DFT results

When Cr3NiP4 in Cm is calculated with r2SCAN meta-GGA (remark: doubtful: it includes the strain energy of another functional's geometry), the formation energy per atom is -0.43 eV per atom.
We ran r2SCAN0 on Zr3TiS8 in R-3m (at a pressure of 4 GPa) and found that its calculated Eg (direct) is 1.650 eV.
We ran DFT (PBEsol) on Fe2Au6Cu in C2/m and found that its mean atomic volume is 15.4 Å3/atom.
We ran SOGGA on Hf3Cr2In3 in Immm (remark: not the ground state) and found that its magnetization M is 0.65 μ_B/atom.
When UPSe in P4/nmm is calculated with DFT (PBEsol), the electronic density of states near the Fermi level (within about 0.2 eV) is 1.950 states/eV per atom, the spin polarisation of the electronic states near the Fermi level is 80.05 % and the largest single-site spin moment (m_max) is 1.819 μ_B. Experiment gives it an ordered moment of 1.35 μB (for U, 4 K, neutron powder diffraction).
When C8H28F6N2O4V2 in P-1 is calculated with r2SCAN+D3(BJ)+SOC, the largest single-site spin moment (m_max) is 1.032 μ_B and the largest single-atom μ_orb (magnitude) is 0.012 μ_B.
When Cd3Zn3S2Se4 in Pm (+0.8% (001) biaxial strain) is calculated with Stillinger-Weber (force field), the strain energy is 1.288 meV atom⁻¹ and the average in-plane stress (tensile positive) is 1.050 GPa.
We ran MACE-MPA-0 (machine-learned potential) on KLi2Ag3O6 in C2/m and found that its formation energy per atom is -0.78 eV per atom.